Computed values

When Bi2 O3 (P-421c) is measured, the volume is 16.91 Å³/atom (diffraction).
Task: estimate the SevenNet-0 (machine-learned potential) result for Bi2 O3 (space group #167).
Answer: volume 16.7 Å³ per atom

Experiment gives WSi2 (hexagonal, P6222) a band gap of 0.4 eV (film, thermal gap from intrinsic region above 800 K, metastable phase, sheet resistivity vs temperature).
Task: estimate the rSCAN result for hexagonal WSi2 (space group P6222) (remark: doubtful: so small a gap may close between the k-points).
Answer: calculated band gap 0.07 eV

When VN (Fm-3m) is measured, the shear modulus is 159 GPa (isotropic average) and the Young's modulus is 380 GPa (cubic, 298 K). When VN (Fm-3m) is measured, the C11 is 533 GPa (film, line-focus acoustic microscopy) and the C12 is 135 GPa (film, line-focus acoustic microscopy).
Task: estimate the PBE result for rock-salt VN (space group Fm-3m).
Answer: density of states within about 0.2 eV of the Fermi level 0.866 states/eV per atom, mean Fermi velocity 4.338 10⁵ m/s, shear modulus (Hill average) 162.6 GPa, Young's modulus (Hill average) 416.3 GPa, elastic constant C11 618.4 GPa and elastic constant C12 164.7 GPa

Q: What does PBEsol+U give for Zn2Sc3AlO8 (space group R-3m) (on the lattice of Zn2Ga3AlO8)?
A: The calculated smallest direct gap is 3.804 eV.

Q: What does PBEsol give for In3 N4 Sc1 (space group #156) (biaxial ε<sub>∥</sub> = -0.8%, (0001) plane)?
A: The volume is 14.9 Å³ per atom.

Task: estimate the CHGNet 0.3.0 (machine-learned potential) result for Ge1 Ni2 O4 (space group #227).
Answer: volume 10.3 Å³ per atom

Q: What does PBEsol give for Ag2 Ba3 (space group #148) (+2% [11-20] uniaxial strain)?
A: The lattice constant c is 18.90 Å, the density is 5.303 g/cm³, the mean distance to the nearest neighbour is 3.223 Å, the shortest distance from Ba to its first shell of neighbours is 3.364 Å, the longest distance from Ba to its first shell of neighbours is 4.057 Å and the mean transverse strain is -0.490 %.

Task: estimate the PBEsol result for Pt1 Si2 Ti1 (space group #47) (-1.2% [010] uniaxial strain).
Answer: longest distance from Si to its first shell of neighbours 2.837 Å and mean transverse strain 0.644 %